Computed values

## HgCu5 (P-62m)
DFT (PBEsol) results
V/N: 13 Å3/atom

## Ba4Bi2O (I4mm)
mBEEF results
V/N: 38 Å3/atom

## ScBiO3 (Cc), +1.5% uniaxial strain along [001]
MACE-MPA-0+D3(BJ) (machine-learned potential) results
V/N: 14 Å3/atom
lab value: unstrained ScBiO3 (C2): volume 13.73 Å³/atom (diffraction)

## Sc2Zn3Si (Fmmm)
hybrid DFT (HSE06) results
V/N: 17 Å3/atom

## TiWS2Se2 (P-3m1), (0001)-plane biaxial strain: +1%
r2SCAN+D3(BJ) results
V/N: 20 Å3/atom

## ordered Hf2TiSi0.5Ge1.5 (Amm2), uniaxial [100] strain of +2.4%
hybrid DFT (HSE06) results
V/N: 18 Å3/atom

## YPd4Cu2Si (R-3m)
r2SCAN+D3(BJ)-ATM+SOC results
V/N: 15 Å3/atom

## CeRhIn (P-62m), (0001)-plane biaxial strain: +1.5%
DFT (PBEsol) results
V/N: 21 Å3/atom

## BaPbSc4O8 (F-43m)
SevenNet-0 (machine-learned potential) results
V/N: 15 Å3/atom

## magnesium boron nitride (Mg3BN3) (P4/mmm), (001)-plane biaxial strain: -1%
hybrid DFT (HSE06) results
V/N: 10 Å3/atom
lab value: unstrained Mg3BN3 (P63/mmc): volume 12.46 Å³/atom (diffraction)

## InAl2As3 (Cm), Cm atomic arrangement
DFT (r2SCAN) results
V/N: 25 Å3/atom

## ordered ZrSnS2.5Se1.5 (P3m1), pressurized to 2 GPa
HSE06+D3 results
V/N: 23 Å3/atom